DFT results

At the SevenNet-0 (machine-learned potential) level, CdZnSSe (P3m1) shows a wavenumber of the lowest-lying optical phonon at the Brillouin zone centre (negative if imaginary) of 47.83 1/cm.

According to PBEsol+D3(BJ), LiBeAs (P4/nmm) has a calculated bandgap energy of 0.91 eV.

According to RPBE+SOC, In₂Bi (P6/mmm) (remark: doubtful) has a density of electronic states g(E) within roughly 0.2 eV on either side of the Fermi level of 0.454 states/eV per atom.

At the WC level, RhAl4 (I4/m) (on the lattice of CoAl4) shows a density of electronic states g(E) within roughly 0.2 eV on either side of the Fermi level of 0.318 states/eV per atom.

According to DFT (LDA), MgSnO₃ (R32) has a calculated lowest direct bandgap of 2.358 eV.

At the r2SCAN+rVV10 level, Bi₃AsO₇ (P1̄) (+1% biaxial strain parallel to (001)) shows a calculated bandgap energy of 2.42 eV.

According to DFT (PBE), lonsdaleite (C) (P6₃/mmc) has a mass density of 3.492 g/cm3, a mean distance to the closest neighbouring atom of 1.542 Å, a length of lattice vector a of 2.512 Å, a lattice constant c of 4.181 Å and a mean bond length between the C site and its 4 nearest neighbours of 1.548 Å. Experiment gives C (P63/mmc) a = 2.52, c = 4.12 Å (diffraction). Experiment gives C (hexagonal diamond, P63/mmc) a density of 3.51 g/cm³ (theoretical density).

At the DFT (LDA) level, ZnSiSb₂ (P4/mmm) shows a density of electronic states g(E) within roughly 0.2 eV on either side of the Fermi level of 0.458 states/eV per atom.

At the PET-MAD-S 1.6+D3(BJ) (machine-learned potential) level, BiSbTe₃ (R3m) (ε_[112̄0] = -0.75%, uniaxial) shows a V/N of 33.8 Å^3/atom.

At the DFT (PBE) level, HfNbTi₂O₈ (Pmmm) (+2% (100) biaxial strain, out-of-plane dimension fixed) (remark: doubtful) shows a density of electronic states g(E) within roughly 0.4 eV on either side of the Fermi level of 0.324 states/eV per atom and an electron spin polarization in an energy window around EF of 23.49 %.

At the PET-OMAD-S (machine-learned potential) level, BaScIr₆Si₄ (P6/mmm) (remark: without LO-TO splitting) shows a highest optical phonon frequency at Γ of 512 1/cm.

According to PW91, Pb₅STe₄ (I4/mmm) has a reciprocal of the direction-averaged inverse hole effective mass of 0.131 m_0.

According to r2SCAN+rVV10, TiCrN2 (P4/mmm) (+2.4% biaxial strain in the (110) plane, other dimensions held) has a density of electronic states g(E) within roughly 0.2 eV on either side of the Fermi level of 0.312 states/eV per atom, a Fermi velocity averaged over the Fermi surface of 5.925 10⁵ m/s, an electron spin polarization in an energy window around EF of -16.21 % and a maximum local spin moment of 2.674 Bohr magnetons.

At the DFT (PBE) level, LuGaYN₃ (Imm2) shows a wavenumber of the lowest-lying optical phonon at the Brillouin zone centre (negative if imaginary) of -192.5 1/cm, an average electronic part of the relative permittivity of 9.490 and a direction-averaged n(0) of 3.080.

At the PET-OMat-S (machine-learned potential) level, ZrNbNi₂ (Pm) shows a V/N of 15.7 Å^3/atom.

According to GW (G0W0@PBE), PbHgSeTe (P63mc) has a calculated lowest direct bandgap of 0.885 eV.

According to PET-OMat-S (machine-learned potential), ThRh₂Si₂ (I4/mmm) (+2.4% biaxial strain parallel to (100)) (remark: without LO-TO splitting) has a highest optical phonon frequency at Γ of 347 1/cm.

At the DFT (PBEsol) level, PtNiCu2Al4 (Pmmm) (remark: without LO-TO splitting) shows a highest optical phonon frequency at Γ of 388 1/cm.

At the DFT (r2SCAN) level, a sheet of MnFeBr4 (+2% uniaxial strain in its plane, at right angles to a shortest lattice vector) shows a magnetic moment per atom of 1.50 μ_B/atom.

According to DFT (PBEsol), D022 VAl₃ has a mass density of 3.797 g/cm3, a mean distance to the closest neighbouring atom of 2.644 Å, a length of lattice vector a of 3.739 Å, a lattice constant c of 8.249 Å and a mean bond length between the Al site and its 12 nearest neighbours of 2.737 Å. In experiments on it, a = 3.78, c = 8.321 Å (diffraction).

According to PBE+D3(BJ), NaLiSe2 (P-6m2) (remark: doubtful: it includes the strain energy of another functional's geometry) has a relative energy vs. the P3m1 ordering with 50% heteroatomic pairs of 0.411 meV per atom.

According to DFT (r2SCAN), MgCu₂ZnO₄ (Pmmm) has a V/N of 9.4 Å^3/atom.

At the PET-OMat-S (machine-learned potential) level, MgCd₂ZnSe₄ (Pm) shows a V/N of 27.5 Å^3/atom.

At the rev-vdW-DF2 level, a freestanding sheet of Pb₂SeTe shows an E_vac − E_VBM of 4.60 eV.

At the rev-vdW-DF2 level, GeBiSb₃Te₇ (P3m1) (ε_[11̄00] = -2.4%, uniaxial) shows an energy difference ΔE with respect to the unstrained lattice of 3.358 meV per atom and a uniaxial tensile stress (negative in compression) of -1.346 GPa.

According to PET-OMAD-S (machine-learned potential), HfZrSi₄ (Pmma) (+1% (010) biaxial strain, out-of-plane dimension fixed) has an energy difference ΔE with respect to the unstrained lattice of 2.884 meV per atom and a mean in-plane stress (negative in compression) of 2.822 GPa.

At the DFT (PBEsol) level, MnFeAlAs (P2₁) (ε_[100] = -1%, uniaxial) shows a magnetic moment per atom of 0.77 μ_B/atom.

At the DFT (PBEsol) level, FeNi₂ (Fd3̄m) shows a density of electronic states g(E) within roughly 0.2 eV on either side of the Fermi level of 1.298 states/eV per atom, an electron spin polarization in an energy window around EF of -71.25 % and a maximum local spin moment of 2.982 Bohr magnetons.

According to DFT (PBE), Ca3PCl3 (Pm-3m) has an average electronic part of the relative permittivity of 4.519, a direction-averaged n(0) of 2.126 and a ne − no of 0.000.

At the SevenNet-l3i5 (machine-learned potential) level, Hf₂AlC₃ (P3̄m1) shows a Hill shear modulus of 118.0 GPa, a Young's modulus (Voigt–Reuss–Hill average) of 293.8 GPa, a second-order elastic constant C11 of 405.8 GPa, a second-order elastic constant C12 of 109.8 GPa, a second-order elastic constant C13 of 86.59 GPa and a second-order elastic constant C33 of 357.4 GPa.

At the EAM (force field) level, gamma-TiCu (at 6 GPa) shows a V/N of 14.1 Å^3/atom. When TiCu (P4/nmm) at ambient pressure is measured, the volume is 14.22 Å³/atom (diffraction).

At the hybrid DFT (HSE06) level, In2PAs (P-4m2) (-2% uniaxial strain along [001]) shows a calculated lowest direct bandgap of 0.664 eV.